Simulation summary

We ran DFT-PBE on a (1 0 0)-oriented surface of GeS4Sc2 in I-4m2, No. 119 (film thickness 7.8 Å) and found that its ionization potential is 4.6 eV.

When the point defect Cu_Ag in AgMg2Zn in Fm-3m, No. 225 (1 of 8 replaced) is calculated with DFT-PBE, the substitution energy E_sub is 0.3 eV.

We ran DFT-PBE on a (1 0 0)-oriented surface of NiSiTi in P4/nmm, No. 129 (film thickness 9.0 Å) and found that its workfunction is 4.2 eV.

We ran DFT-PBEsol on SSeZn2 in P-4m2, No. 115 and found that its calculated bandgap energy is 1.4 eV.

We ran r²SCAN+D3(BJ) on Mo2NbSe8W in Pmm2, No. 25 and found that its electronic density of states near the Fermi level (within about 0.4 eV) is 0.259 states/eV per atom and its alloy formation enthalpy from the Pmm2 parent compounds NbMo3Se8 and NbW3Se8 is -0.484 meV per atom.

When a 2D form of MoS3SeW in Cm, No. 8 (1L nanosheet) is calculated with PBE+D3(BJ) (remark: doubtful), the electron band mass is 0.48 m_e.

When YOCl in P4/nmm is calculated with MACE-MPA-0 (machine-learned potential), the formation enthalpy is -3.2 eV atom⁻¹. Measurements on YOCl (P4/nmm) find a formation enthalpy of -1020 kJ/mol (powder, 298 K, oxide melt drop solution calorimetry).

When a (1 0 1)-oriented surface of CuAl2-type NiZr2 (film thickness 10.2 Å) is calculated with DFT-PBE, the surface energy σ is 1.8 J m-2.

We ran MACE-MPA-0 (machine-learned potential) on Li2NbBiO6 in R-3 and found that its cell volume per atom is 12 Å³/atom.

We ran DFT-PBE on a (11-20)-oriented surface of NiSi2 (nickel disilicide) in P-3m1, No. 164 (film thickness 4.3 Å) (remark: doubtful) and found that its electronic density of states near the Fermi level (within about 0.2 eV) is 0.393 states/eV per atom.

When Ba2FeTaO6 (barium iron tantalate) in P4/mmm, No. 123 is calculated with DFT-PBEsol, the lattice constant a is 3.990 Å and the c-axis lattice parameter is 8.335 Å.

We ran PBE+D3(BJ) on Ge5P6Si in Cm, No. 8 and found that its cell volume per atom is 20 Å³/atom.